Computed values

[B3PW91] CuSiPS (space group R3m): calculated smallest direct gap = 2.180 eV
[HSE06+D3] Al2S2IBr (space group Cm), +3.6% shear strain between [010] and [100]: calculated smallest direct gap = 2.845 eV, energy relative to the unstrained cell = 0.632 meV/atom, shear stress = 0.187 GPa
[HSE06+D3(BJ)] InS (space group R3m): calculated smallest direct gap = 1.696 eV; vs experiment: InS (Pnnm): smallest direct gap 2.44 eV (single crystal, 300 K, optical measurements)
[r²SCANh] strontium tungstate (space group Cmc2_1): calculated smallest direct gap = 3.693 eV
[r²SCAN+rVV10] ordered MgGa1.5Al0.5O4 (space group R3m), -2.25% equibiaxial strain in (0001): calculated smallest direct gap = 4.133 eV
[LDA] CsLaS2O8 (space group P-3m1): calculated smallest direct gap = 5.014 eV
[PBEsol] InTaF6 (space group R-3m): calculated smallest direct gap = 4.057 eV
[r2SCAN] Zn3SSeTe (space group Cm): calculated smallest direct gap = 1.626 eV
[N12-SX] KLiCdTe2 (space group I-4m2): calculated smallest direct gap = 2.256 eV
[PBEsol0] ordered BeSiP1.5As0.5 (space group C2): calculated smallest direct gap = 2.359 eV
[HSE06] Cs2MgPbTe4 (space group I-42m): calculated smallest direct gap = 1.425 eV, hole mass (harmonic mean over directions) = 0.576 m_e
[BEEF-vdW] GeScSbSe (space group P3m1): calculated smallest direct gap = 0.941 eV
[MS2] Cu3TaSe2Te2 (space group Cmm2): calculated smallest direct gap = 1.718 eV
[HSE06] HfSiO4 (space group I41/amd), +1.5% biaxial strain in the (001) plane: calculated smallest direct gap = 7.358 eV
[LDA] Al5P2AsN2 (space group I-4m2): calculated smallest direct gap = 1.667 eV
[rVV10] GaPSe4 (space group P-42c), pressure: 1.5 GPa: calculated smallest direct gap = 0.971 eV